First-principles data

crystal & symmetry & system & theory & remark & theoretical VBM–CBM gap [eV] & measured \\
\hline
ordered Cd$_{0.5}$Hg$_{0.5}$S & Pna2$_1$ & +1.5% biaxial strain in the (001) plane, other dimensions held & mTASK & - & 1.59 & - \\
Kr & Fm$\bar{3}$m & at 4.5 GPa & Hartree-Fock & - & 16.43 & Kr (solid) at ambient pressure: band gap 11.6 eV (direct) \\
Br$_2$Cr$_2$OS & Pmmn & at 0.5 GPa & TM & - & 0.68 & - \\
TiNbMn4 & P-3m1 & - & HSE & - & 0.00 & - \\
AgTe$_2$Y & P$\bar{3}$m1 & - & HSE & - & 1.06 & - \\
Mn$_3$Si$_2$Te$_6$ & P$\bar{3}$1c & at 4.5 GPa & HSE & not the ground state & 0.00 & - \\
ordered ZnPbS$_{0.5}$SeTe$_{0.5}$ & Amm2 & - & MS2 & - & 0.60 & - \\
Ca$_2$Pt$_4$Si$_3$Ta & P$\bar{4}$m2 & - & r²SCAN & - & 0.00 & - \\
NiPdPt$_2$Zr$_4$ & Pm & +1.6% biaxial strain in the (001) plane & r2SCAN+rVV10 & - & 0.00 & - \\
Fe$_3$Pt$_2$Rh & P3m1 & on the lattice of Ru3RhPt2 & HSE & - & 0.00 & - \\
CdCu$_2$S$_4$Si & Ama2 & - & PBEsol+D3 & - & 0.00 & CdCu2S4Si (Pmn21): optical gap 2.52 eV (at an unstated temperature, by diffuse reflectance spectroscopy) \\
Cl & P2$_1$/c & - & DD-r2SCANH & - & 4.28 & - \\